{"compound": "HgTlInSnBr4", "space_group": "Cm, #8", "method": "PET-MAD-S 1.6 (machine-learned potential)", "remark": "without LO-TO splitting", "highest Γ-point phonon frequency [cm^-1]": 128}
{"compound": "AuPbBi", "space_group": "F-43m, #216", "method": "AM05", "remark": "doubtful", "average DOS within approximately ±0.4 eV of the Fermi level [states/eV per atom]": 0.374}
{"compound": "Zr3NbTi4Ge4", "space_group": "Amm2, #38", "method": "PBEsol", "speed of sound (longitudinal, polycrystalline) [km/s]": 5.873, "isotropic aggregate VS [km/s]": 3.179, "θD from the mean sound velocity [K]": 409.7}
{"compound": "Ta4CO", "space_group": "C2/m", "system": "on the lattice of Ta4CN", "method": "HSE06", "average DOS within approximately ±0.2 eV of the Fermi level [states/eV per atom]": 0.343}
{"compound": "CdZn3S4", "space_group": "Amm2", "experimental value": "Cd0.25Zn0.75S (alloy, P63mc): band gap = 3.2 eV (film, optical absorption)", "method": "r2SCAN", "calculated band gap [eV]": 2.33}
{"compound": "Hf2NbBi", "space_group": "P4/mmm", "method": "HSE06", "K0 [GPa]": 126}
{"compound": "Sr6ZrO8", "space_group": "Fm-3m", "method": "SCAN+rVV10", "E_form [eV/atom]": -3.27}
{"compound": "Er2O2S", "space_group": "P-3m1, #164", "method": "HISS", "total magnetic moment per atom [Bohr magnetons per atom]": 1.20}
{"compound": "HfZr3Zn2N2", "space_group": "Cm, #8", "method": "PBEsol", "mean atomic volume [Å³/atom]": 15.5}
{"compound": "LiZnAs", "space_group": "F-43m, #216", "system": "with the lattice vectors of LiZnP", "experimental value": "unstrained LiZnAs (F-43m): band gap = 1.51 eV (300 K, optical absorption edge)", "method": "PBEsol", "calculated band gap [eV]": 0.78}
{"compound": "B3N2P", "space_group": "Imm2, #44", "method": "BLYP", "minimum optical phonon frequency ω_min at the Γ point (imaginary modes negative) [cm^-1]": 384.9}
{"compound": "RhAuCu4", "space_group": "F-43m, #216", "method": "PET-MAD-S 1.6 (machine-learned potential)", "speed of sound (longitudinal, polycrystalline) [km/s]": 4.369, "isotropic aggregate VS [km/s]": 2.180, "θD from the mean sound velocity [K]": 311.2}
{"compound": "ZrFe2Ga", "space_group": "Fm-3m", "method": "MS2", "E_form [eV/atom]": -0.26}
{"compound": "TiPdNi2Ge2", "space_group": "P4mm, #99", "method": "SCAN", "remark": "doubtful: it includes the strain energy of another functional's geometry", "E_form [eV/atom]": -0.51}
{"compound": "GaN", "experimental value": "band gap = 3.4 eV (hexagonal)", "method": "SCAN", "calculated band gap [eV]": 2.22}
{"compound": "In5AlP4As2", "space_group": "P3m1, #156", "system": "+1.6% isotropic strain within the (0001) plane", "method": "DD-RSH-CAM", "calculated lowest direct band-gap energy E_dir [eV]": 1.187}
{"compound": "Cs2Na2Mg4AsP3", "space_group": "I4mm, #107", "method": "r2SCAN", "ε∞ (isotropic average)": 5.760, "directionally averaged long-wavelength refractive index": 2.400}
{"compound": "Ta3WCo2", "space_group": "Fmm2, #42", "system": "(001) biaxial strain, ε∥ = +1.5%, ε⊥ = 0", "method": "HSE06", "remark": "without LO-TO splitting", "highest Γ-point phonon frequency [cm^-1]": 339}
{"compound": "Sn2Se3", "space_group": "R-3m, #166", "system": "with the lattice vectors of Sn2Te3", "method": "LDA", "remark": "doubtful", "average DOS within approximately ±0.2 eV of the Fermi level [states/eV per atom]": 0.304}
{"compound": "BaCa2Br6", "space_group": "P-31m, #162", "method": "HSE06", "calculated band gap [eV]": 5.94}
{"compound": "Ti4WNi3", "space_group": "P4/mmm", "method": "SevenNet-l3i5 (machine-learned potential)", "remark": "doubtful: it relaxed to a cell whose proportions differ from the given one's by over 8%", "K0 [GPa]": 169}
{"compound": "Pb3SnS4", "space_group": "R-3m", "system": "at 8 GPa", "method": "PET-MAD-S 1.6 (machine-learned potential)", "remark": "without LO-TO splitting", "highest Γ-point phonon frequency [cm^-1]": 276}
{"compound": "ordered Hf0.5Ti0.5Te2", "space_group": "P2/m, #10", "system": "at 4.5 GPa", "method": "r2SCAN+D3(BJ)", "mean atomic volume [Å³/atom]": 25.9}
{"compound": "Cd2Hg2SeTe3", "space_group": "Pmm2, #25", "method": "r2SCAN", "mean atomic volume [Å³/atom]": 33.7}
{"compound": "MgScTi", "space_group": "I4mm", "method": "PBEsol", "mean atomic volume [Å³/atom]": 20.5}
{"compound": "Ti2TaMoNb2C6", "space_group": "C2, #5", "system": "-0.5% isotropic strain within the (001) plane", "method": "r2SCAN", "unit-cell parameter a [Å]": 5.368, "unit-cell edge length b [Å]": 9.306, "lattice constant c [Å]": 5.408, "volumetric mass density [g/cc]": 8.212, "⟨dNN⟩ [Å]": 2.179, "shortest Ti–neighbor distance in the first coordination shell [Å]": 2.168}
{"compound": "A15-type V3Ge", "system": "strained +3.6% in shear between [001] and [110]", "experimental value": "unstrained V3Ge (Pm-3n): band gap = 0 eV (a metal, no gap)", "method": "PBEsol+DMFT", "calculated band gap [eV]": 0.00}
{"compound": "zinc-blende InSb", "space_group": "F-43m", "system": "+1.5% biaxial strain in the (111) plane", "method": "r2SCAN", "total energy per atom referenced to zero strain [meV/atom]": 4.174, "avg. in-plane stress (+ = tension) [GPa]": 1.280}
{"compound": "Nb3Cu", "space_group": "Pm-3n, #223", "method": "r2SCAN", "mean atomic volume [Å³/atom]": 16.6}
{"compound": "Rb3AgTe", "space_group": "P63/m, #176", "method": "SOGGA", "mean atomic volume [Å³/atom]": 42.3}
{"compound": "brookite TiO2", "space_group": "Pbca", "system": "+6.75% shear strain between [100] and [001]", "experimental value": "unstrained TiO2 (brookite, Pbca): band gap = 3.1 eV", "method": "LDA", "calculated band gap [eV]": 2.32}
{"compound": "TiTaWMo", "space_group": "Cmm2, #35", "method": "PET-OMat-S (machine-learned potential)", "minimum optical phonon frequency ω_min at the Γ point (imaginary modes negative) [cm^-1]": 76.35}